Computed values

1. Mn6NiBi2 (No. 189), -3% biaxial strain parallel to (10-10), zero out-of-plane strain: PBEsol magnetic moment 0.03 Bohr magnetons per atom
2. Fe5PdNi6 (No. 65), -3% axial strain in the [100] direction: vdW-DF2 magnetic moment 1.36 Bohr magnetons per atom
3. HoIr3Cu2 (P6/mmm), on the lattice of HoCo3Cu2: BEEF-vdW magnetic moment 0.65 Bohr magnetons per atom
4. Sr2Fe2OSe2F2 (No. 139), magnetic moments reversed on every other (101) plane: BEEF-vdW magnetic moment 0.00 Bohr magnetons per atom
5. WIrCoCu (No. 216): LDA magnetic moment 0.23 Bohr magnetons per atom
6. vanadium(II) selenide (No. 194), under biaxial strain of +2.4% in the (10-10) plane: HSE06 (remark: not the ground state) magnetic moment 1.50 Bohr magnetons per atom
7. MgHf2Ni9 (No. 123), under biaxial strain of +2.4% in the (001) plane: BEEF-vdW magnetic moment 0.07 Bohr magnetons per atom
8. Fe13Ge3 (Pm-3m): mBEEF magnetic moment 2.06 Bohr magnetons per atom
9. EuMnAlIn2 (No. 123): r2SCAN magnetic moment 1.80 Bohr magnetons per atom
10. Rb5RhSeO2 (No. 123): LDA magnetic moment 0.22 Bohr magnetons per atom
11. Au6Mn5 (No. 71): r2SCAN (remark: not the ground state) magnetic moment 1.98 Bohr magnetons per atom
12. CoAlNO (No. 26): LDA+U+SOC (remark: not the ground state) magnetic moment 0.75 Bohr magnetons per atom
13. FeIr3 (No. 221): WC magnetic moment 0.00 Bohr magnetons per atom
14. gamma′-AlCo3, under biaxial strain of -1.5% in the (001) plane: SCAN magnetic moment 1.12 Bohr magnetons per atom
15. C4H12Br4CuN2 (No. 15): LDA magnetic moment 0.04 Bohr magnetons per atom
16. UAuSb2 (P4/nmm), +3% biaxial strain in the (001) plane: PBEsol magnetic moment 0.00 Bohr magnetons per atom [measured: unstrained UAuSb2 (P4/nmm): saturation moment per atom = 0.2 μB (1.9 K, spontaneous magnetization)]
17. MoIr3Co2 (C2/m): LDA magnetic moment 0.24 Bohr magnetons per atom
18. BaEu2Cu6Al3 (C2/m), +1.2% biaxial strain in the (010) plane: TM magnetic moment 1.18 Bohr magnetons per atom
19. ordered CrZr0.5Ti0.5N2 (No. 12), UUD spin structure: LDA magnetic moment 0.07 Bohr magnetons per atom
20. ordered Fe2In0.5Ga0.5N (No. 187): LDA magnetic moment 0.06 Bohr magnetons per atom
21. Fe2Mn (No. 12), -1.5% axial strain in the [010] direction: HSE06 magnetic moment 0.00 Bohr magnetons per atom
22. VPt (No. 221), at the lattice parameters of TiPt: WC magnetic moment 1.04 Bohr magnetons per atom
23. MnPt4Cd3 (No. 47), at the lattice parameters of MnPt4Zn3: LDA magnetic moment 0.55 Bohr magnetons per atom
24. Pd8Ni3Pt (No. 1): PBEsol magnetic moment 0.45 Bohr magnetons per atom